Calculated properties

At the DFT-HSE06 level, AuKBr₂ [P6₃/mmc, #194] (in the unit cell of KAuCl₂) shows a mean nearest-neighbour distance of 2.566 Å and an average distance from the Br site to its first coordination shell of 2.372 Å. According to DFT-HSE06, Hf₃C₂N [I4/mmm, #139] has an incompressibility of 261 GPa. According to DFT-PBEsol, Ni₄LaSi [Cmmm, #65] has an electrical resistivity at 300 K of 25.6 μΩ·cm. At the HSE06+D3 level, α-N [Pa-3] (at 3 GPa) shows a calculated lowest direct bandgap of 9.072 eV. When N2 (Pa-3) is measured, the optical gap is 8.5 eV (film, 6 K, VUV absorption). At the DFT-HSE06 level, Ga₂Mn₂YC [P4/mmm, #123] (ε_[100] = -3%, uniaxial) shows a lowest optical phonon frequency at Γ (imaginary shown as negative) of 136.7 cm-1. According to DFT-HSE06, Al₅P₄Sb [I4̄, #82] has a calculated energy band gap of 2.05 eV. At the rMS-RPBEl level, PbRuTaLi [F4̄3m, #216] shows a V/N of 16.2 Å³/atom. According to SOGGA, Sr2LaFe2RuO9 [P-3m1] has a density of states N(E) averaged over approximately EF ± 0.4 eV of 0.350 states/eV per atom, an electron spin polarization in an energy window around EF of -26.12 % and a largest single-site spin moment (m_max) of 2.848 μB.